Calculations on the Cs1 O3(001) surface (P2$_1$/c) (7.7 Å thin film) with TASK (remark: doubtful: the cells may differ in a second way, such as a distortion that only some of them made, so their differences needn't come from the stated change) yield an electron affinity of 3.10 eV.

Calculations on the C1 Cd1 N2(11-20) surface (R-3m) (12.3 Å thin film) with PBEsol yield an electron affinity of 2.77 eV.

With HSEsol, we obtain for a (010)-oriented slab of Cd4 S5 Zn1 (thickness ≈ 10 Å, indexed as {110} in the underlying cubic cell, Se substituted for the outermost S) an electron affinity of 3.97 eV.

With PBEsol, we obtain for the (11-20) surface of NaRhS2 (P-3m1) (9.0 Å film) an electron affinity of 4.38 eV.

Calculations on the orthorhombic TlO$_4$Cl(001) surface (Pnma) (3.7 Å thin film) with PBEsol yield an electron affinity of 2.71 eV.

With HSE06, we obtain for the Cd1 S1(11-20) surface (R3m) (10.3 Å thin film) an electron affinity of 3.97 eV. In the lab, Cd1 S1 (P63mc) shows an electron affinity of 4.8 eV (single crystal, photoemission).

With PBEsol, we obtain for the Cd2 S1 Te1(11-20) surface (R3m) (4.4 Å thin film) an electron affinity of 3.59 eV.

With r²SCAN+rVV10, we obtain for a lead substitutional on bismuth (Pb$_{Bi}$) in a sheet of Bi2 F8 Ni1 (1 out of 6) (remark: not the ground state) an electron affinity of 7.40 eV.

Calculations on the (11-20) surface of LiLuTe2 (P-3m1) (6.3 Å film) with HSEsol yield an electron affinity of 3.51 eV.

Calculations on the Ag2 Ge1 Mg1 O4(100) surface (I-4) (10.0 Å thin film) with HSE06 yield an electron affinity of 4.92 eV.

With PBEsol, we obtain for the Ca1 Cl2 Cs2 I2(100) surface (I4/mmm) (8.1 Å thin film) an electron affinity of 1.57 eV.

With HSE06, we obtain for the (010) surface of Sn2Se3 (Pnma) (8.0 Å film) (remark: doubtful: the cells may differ in a second way, such as a distortion that only some of them made, so their differences needn't come from the stated change) an electron affinity of 3.63 eV.